YCo2F8 (space group I-42m, tetragonal)
functional: PBE+U
volume: 12.2 Å³/atom

Ga2AlN3 (space group P3m1, trigonal), -1% isotropic strain within the (11-20) plane
functional: DFT (PBEsol)
volume: 10.9 Å³/atom

Be2C (space group Fm-3m)
functional: PET-MAD-S 1.6 (machine-learned potential)
volume: 6.7 Å³/atom
observed: volume 6.77 Å³/atom (diffraction)

La2PtAlSn2 (space group Imm2, orthorhombic), +0.8% isotropic strain within the (001) plane
functional: SevenNet-l3i5 (machine-learned potential)
volume: 27.0 Å³/atom

TiWO5 (space group Pmn21)
functional: PET-OMAD-S (machine-learned potential)
volume: 13.1 Å³/atom

RuPt (space group P-6m2, hexagonal)
functional: r2SCAN meta-GGA
volume: 14.5 Å³/atom

Mn2NiO3 (space group P-3m1, trigonal)
functional: SevenNet-l3i5 (machine-learned potential)
volume: 10.8 Å³/atom

Sr2ZrTiO6 (space group P4/mmm), at 10 GPa
functional: DFT (PBE)
volume: 12.7 Å³/atom

Pt2GeSi (space group Pmn21)
functional: MACE-MPA-0 (machine-learned potential)
volume: 16.0 Å³/atom

CuInGeSe4 (space group I-4, tetragonal)
functional: r2SCAN meta-GGA
volume: 25.7 Å³/atom

zinc-blende gallium antimonide
functional: DFT-LDA
volume: 27.7 Å³/atom

ordered GaP0.125As0.875 (space group Pm, monoclinic)
functional: DFT (PBE)
volume: 23.3 Å³/atom